ordered Sn0.5Si0.5O2 (Cmmm)
functional: DFT-r2SCAN
Hill shear modulus: 140.6 GPa
Hill Young's modulus E_H: 357.3 GPa

PdNiGeSi (Pmn21)
functional: MACE-MPA-0 (machine-learned potential)
volume: 14.2 A^3/atom

Mo6Ti (P-1), neutral v(Mo) defect (next to 8 Mo), 28-atom cell
functional: DFT-r2SCAN
mean outward NN displacement Δr around the defect: -0.022 Å
largest displacement of a host atom: 0.045 Å

rock-salt AgCl (Fm-3m)
functional: DFT-r2SCAN
calculated E_gap: 1.41 eV
experimental value: band gap 3.2 eV (indirect)

Li2AuGa (F-43m), Si substituting for Ga, 1 in 8
functional: DFT-r2SCAN
substitutional energy: 0.17 eV

Zn2NCl (P3m1), 2D slab, 4 layers
functional: PBE+D3(BJ)
remark: doubtful
work function Φ: 3.01 eV

ordered Mg0.25Zn0.75O (Amm2)
functional: DFT-PBEsol
calculated E_gap: 1.23 eV
experimental value: Mg0.25Zn0.75O (alloy, wurtzite, P63mc): band gap 3.8 eV (film, 300 K, optical absorption)

K2GeF6 (P-3m1), (10-10) surface, 19.5 Å film
functional: RPBE
IP: 6.97 eV